Simulation summary

Hf₃GeO₈ (#215)
functional: HSE
average volume per atom: 10.5 Å³/atom

zinc-blende GaSb
functional: r²SCAN
average volume per atom: 28.8 Å³/atom

Mg2Zn5STe6 (R3m)
functional: GGA-PBEsol
average volume per atom: 28.0 Å³/atom

YZnSn₂ (#129), +1% biaxial strain in the (001) plane
functional: r²SCAN
average volume per atom: 23.5 Å³/atom

HgGeF₆ (#148)
functional: r2SCAN+rVV10
average volume per atom: 12.9 Å³/atom

Mg₂MoPt₃ (#123)
functional: mBEEF
average volume per atom: 14.9 Å³/atom

TaAu4 (C2/m)
functional: SevenNet-l3i5 (machine-learned potential)
remark: doubtful: it relaxed to a cell whose proportions differ from the given one's by over 8%
average volume per atom: 17.8 Å³/atom

K₂MgZn₂Se₄ (#12)
functional: GGA-PBEsol
average volume per atom: 24.5 Å³/atom

Ca₂MgGa₃ (#166)
functional: r²SCAN
average volume per atom: 21.7 Å³/atom

TaW₂Mo (#71), at 16 GPa
functional: HISS
average volume per atom: 15.3 Å³/atom

HfNb2Mo5 (I4/mmm)
functional: GGA-PBEsol
average volume per atom: 16.3 Å³/atom

Y2AlGaN4 (C2/m)
functional: PET-MAD-S 1.6 (machine-learned potential)
average volume per atom: 11.6 Å³/atom

AgAl₄ (#166), +1% uniaxial strain along [11-20]
functional: EAM (force field)
average volume per atom: 16.7 Å³/atom

VCrIr₃Mn₃ (#187), -2% uniaxial strain along [11-20]
functional: HSE
remark: doubtful: the cells may differ in a second way, such as a distortion that only some of them made, so their differences needn't come from the stated change
average volume per atom: 12.4 Å³/atom

SiC (#44), at 4 GPa
functional: SCAN0
average volume per atom: 10.9 Å³/atom
measured: SiC (R3m) at ambient pressure: volume 10.33 Å³/atom (diffraction)

MgPd₂Sn (#225)
functional: GGA-PBEsol
average volume per atom: 16.5 Å³/atom

ScPd₄AlGa₂ (#123)
functional: OFR2
average volume per atom: 14.9 Å³/atom

chalcopyrite CuInTe₂, -1% uniaxial strain along [100]
functional: r²SCAN
average volume per atom: 30.2 Å³/atom
measured: unstrained CuInTe2 (I-42d): volume 29.33 Å³/atom (diffraction)

In3AlAsP3 (Pmm2)
functional: r²SCAN
average volume per atom: 25.0 Å³/atom

IrNiGe₄ (#123)
functional: optB88-vdW
average volume per atom: 17.2 Å³/atom

ordered PtSi₀.₇₅Ge₁.₂₅ (#215)
functional: TPSS
average volume per atom: 17.6 Å³/atom

Sn₂GeSi₉ (#156)
functional: r2SCAN-L
average volume per atom: 22.4 Å³/atom

Ba₂HfS₄ (#139)
functional: DFT-LDA
average volume per atom: 25.9 Å³/atom

ZrTiSnSe6 (P3m1), +1% uniaxial strain along [0001]
functional: rVV10
average volume per atom: 25.5 Å³/atom

KSbTe₂ (#160)
functional: PET-OMat-S (machine-learned potential)
average volume per atom: 36.8 Å³/atom

InGaAlVAs₄ (#6)
functional: SevenNet-0 (machine-learned potential)
average volume per atom: 25.0 Å³/atom

Hg2InAlI4 (P1)
functional: r²SCAN
average volume per atom: 40.4 Å³/atom

ε-Au₃In, -2% uniaxial strain along [001]
functional: GGA-PBEsol
average volume per atom: 17.8 Å³/atom
measured: unstrained Au3In (Pmmn): volume 17.98 Å³/atom (diffraction)

CoNiP (P4/nmm)
functional: GGA-PBEsol
average volume per atom: 10.8 Å³/atom

CoPt₈ (#139), at 5 GPa
functional: MEAM (force field)
average volume per atom: 14.5 Å³/atom

Ca2AlTaO6 (Fm-3m)
functional: SevenNet-0+D3(BJ) (machine-learned potential)
average volume per atom: 11.4 Å³/atom

ordered Hg₀.₈Cd₀.₂Se₀.₄Te₀.₆ (#44), +1% biaxial strain in the (010) plane
functional: r²SCAN
average volume per atom: 33.3 Å³/atom